{"formula": "Ru2PdNiSi8", "sg": "P2/m", "xc": "PET-OMat-S (machine-learned potential)", "formation energy [eV/atom]": -0.31}
{"formula": "Sn2GeSiO8", "sg": "R3m", "xc": "PBEsol", "formation energy [eV/atom]": -1.66}
{"formula": "Ti10Co3Sb3", "sg": "P-62m", "xc": "PBE", "formation energy [eV/atom]": -0.29}
{"formula": "AgNiAsCl", "sg": "R3m", "xc": "r2SCAN", "remark": "doubtful: it includes the strain energy of another functional's geometry", "formation energy [eV/atom]": -0.21}
{"formula": "CoAuIn2", "sg": "Cmmm", "xc": "r2SCAN+rVV10", "remark": "doubtful: it includes the strain energy of another functional's geometry", "formation energy [eV/atom]": -0.01}
{"formula": "B3P2N", "sg": "Cmc21", "xc": "LDA", "remark": "doubtful: it includes the strain energy of another functional's geometry", "formation energy [eV/atom]": -0.43}
{"formula": "CaLaNi2C6", "sg": "Fm-3m", "xc": "PBEsol", "formation energy [eV/atom]": 1.43}
{"formula": "Mo3Ag", "sg": "Pm-3m", "xc": "PBEsol", "formation energy [eV/atom]": 0.39}
{"formula": "LaPtAl3", "sg": "I4mm", "xc": "r2SCAN", "formation energy [eV/atom]": -0.93}
{"formula": "WMoO6", "sg": "Cmcm", "case": "Cmcm order with 100% unlike pairs", "xc": "PBE", "formation energy [eV/atom]": -2.05}
{"formula": "NiPt", "sg": "P-6m2", "xc": "PBE", "formation energy [eV/atom]": -0.01, "experiment": "NiPt (P4/mmm): formation enthalpy -19 kJ/mol (298 K, calorimetry)"}
{"formula": "ZrMoH", "sg": "Amm2", "xc": "LDA", "formation energy [eV/atom]": -0.23}
{"formula": "ZrTi3Si2Ge2", "sg": "Pm", "xc": "PBEsol", "formation energy [eV/atom]": -0.78}
{"formula": "TaMnFe", "sg": "Amm2", "xc": "PBEsol", "formation energy [eV/atom]": -0.28}
{"formula": "TiVSi4", "sg": "F222", "xc": "PBE", "formation energy [eV/atom]": -0.51}
{"formula": "SrHfS3", "sg": "P4mm", "xc": "PBEsol", "formation energy [eV/atom]": -1.74}
{"formula": "Pd3Ir3GeSi2", "sg": "P-6", "xc": "MACE-MPA-0 (machine-learned potential)", "formation energy [eV/atom]": -0.49}
{"formula": "WFe2B4", "sg": "Immm", "xc": "PET-OMat-S (machine-learned potential)", "formation energy [eV/atom]": -0.34}
{"formula": "Hg3PO4Br", "sg": "P213", "xc": "PBE", "formation energy [eV/atom]": -1.27}
{"formula": "KIn2CrF10", "sg": "Pmma", "xc": "PBE+U", "formation energy [eV/atom]": -2.94}
{"formula": "TaVS5", "sg": "I4mm", "xc": "PBEsol", "formation energy [eV/atom]": -0.42}
{"formula": "NiHf2", "sg": "Fm-3m", "xc": "PBEsol", "formation energy [eV/atom]": 0.00}
{"formula": "Bi2InGaO6", "sg": "P-3m1", "xc": "PBEsol", "remark": "doubtful: it includes the strain energy of another functional's geometry", "formation energy [eV/atom]": -1.16}
{"formula": "ordered Hf0.375Zr0.625N", "sg": "P3m1", "xc": "r2SCAN", "formation energy [eV/atom]": -1.96}
{"formula": "PbV2SnO6", "sg": "Fm-3m", "xc": "PBEsol", "formation energy [eV/atom]": -1.96}
{"formula": "Li9Sn4", "sg": "P63/mmc", "xc": "r2SCAN", "remark": "doubtful: it includes the strain energy of another functional's geometry", "formation energy [eV/atom]": -0.40}
{"formula": "BaSrTi2O6", "sg": "Fm-3m", "xc": "PBEsol", "remark": "doubtful: it includes the strain energy of another functional's geometry", "formation energy [eV/atom]": -3.22}
{"formula": "TiCoNi2Al2", "sg": "Amm2", "xc": "LDA", "remark": "doubtful: it includes the strain energy of another functional's geometry", "formation energy [eV/atom]": -0.50}
{"formula": "YScGaN3", "sg": "P3m1", "xc": "r2SCAN", "remark": "doubtful: it includes the strain energy of another functional's geometry", "formation energy [eV/atom]": -1.36}
{"formula": "ordered In0.5Al0.5Sb", "sg": "P-4m2", "xc": "r2SCAN+D3(BJ)", "remark": "doubtful: it includes the strain energy of another functional's geometry", "formation energy [eV/atom]": -0.20}
{"formula": "NaAgClBr", "sg": "R3m", "xc": "PBE+D3", "remark": "doubtful: it includes the strain energy of another functional's geometry", "formation energy [eV/atom]": -1.16}
{"formula": "BaInSb", "sg": "I41md", "xc": "PBE", "remark": "doubtful: it includes the strain energy of another functional's geometry", "formation energy [eV/atom]": -0.61}